Calculated properties

compound & symmetry & case & functional & remark & result & expt. \\
\hline
HfZrS2Te2 & C2/m & - & HSE06+D3(BJ) & - & DOS within ~0.2 eV of E$_{F}$ 0.066 states/eV per atom & - \\
Au3Cu & Pmmn & Ni substituting for Au (site 2 of 2), 1 in 24 & DFT (r2SCAN) & - & a-axis length 4.648 Å; length of lattice vector b 5.574 Å; c 4.928 Å; ⟨d$_{NN}$⟩ (dopant site, 12-fold coordination) 2.760 Å; relative variation of the volume per atom -1.331 % & - \\
Ga$_{3}$YZn & - & (100) slab, about 8 Å thick & DFT-PBEsol & doubtful & DOS within ~0.2 eV of E$_{F}$ 0.321 states/eV per atom & - \\
sodium nickel oxide & P2$_{1}$/c, monoclinic & (110) surface, 11.7 Å film & DFT (r2SCAN) & - & E$_{surf}$ 1.35 J m⁻² & - \\
Ba$_{2}$O$_{9}$V$_{5}$ & P4/mmm, tetragonal & substitutional N on the O site (site 4 of 4), 1 in 18 & r2SCAN+rVV10 & - & ΔE$_{sub}$ 3.04 eV & - \\
AlZn$_{7}$ & I4/mmm, tetragonal & (100) surface, 3.9 Å film & hybrid DFT (HSE06) & - & WF 4.04 eV & - \\
CaCu6Sb4 & P3 & - & DFT-PBEsol & - & DOS within ~0.4 eV of E$_{F}$ 0.370 states/eV per atom & - \\
C$_{4}$CsKN$_{4}$Ni & C2/c, monoclinic & neutral N vacancy defect (site 1 of 2), 44-atom cell, from the pure elements & DFT (LDA) & doubtful: it includes the strain energy of another functional's geometry & defect formation enthalpy ΔH$_{f}$ 3.79 eV & - \\
Al$_{2}$As$_{5}$GaIn$_{2}$ & Imm2, orthorhombic & (010) surface, 8.3 Å film & HISS+SOC & - & computed direct band gap 2.170 eV & - \\
CsH$_{4}$Pd$_{2}$Rb$_{3}$ & Amm2, orthorhombic & - & N12 & - & bulk modulus K 12 GPa & - \\
AuBaPd$_{2}$ & R$\bar{3}$m, rhombohedral & - & DFT-PBEsol & - & DOS within ~0.2 eV of E$_{F}$ 0.384 states/eV per atom; Fermi velocity averaged over the Fermi surface 7.431 10⁵ m/s & - \\
Ca$_{3}$Ni$_{2}$S$_{12}$Sr$_{5}$ & R32, rhombohedral & - & DFT (r2SCAN) & - & E$_{mix}$ (ref. Ca$_{4}$NiS$_{6}$ and Sr$_{4}$NiS$_{6}$, both R$\bar{3}$c) 21.30 meV/atom & - \\
In$_{2}$OSc$_{6}$ & Fm$\bar{3}$m, cubic & neutral Sc vacancy defect, 36-atom cell, from the pure elements & DFT (LDA) & doubtful: it includes the strain energy of another functional's geometry & defect formation enthalpy ΔH$_{f}$ 1.76 eV & - \\
Ag8Al & I4/mmm & - & r2SCAN+D4 & - & DOS within ~0.2 eV of E$_{F}$ 0.262 states/eV per atom & - \\
Fe$_{2}$Pt$_{3}$W & P4/mmm, tetragonal & - & PBEsol+DMFT & - & highest long-lived on-site d-electron moment in the paramagnetic (PM) phase 2.629 μB; maximum instantaneous local moment of a d shell 2.824 μB & - \\
BiO$_{6}$VZn$_{2}$ & P$\bar{1}$, triclinic & - & DSH & - & computed largest E$_{g}$ near the Fermi energy 5.296 eV; computed gap between the highest occupied and lowest unoccupied levels 5.296 eV & band gap = 2.4 eV (powder, diffuse reflectance) \\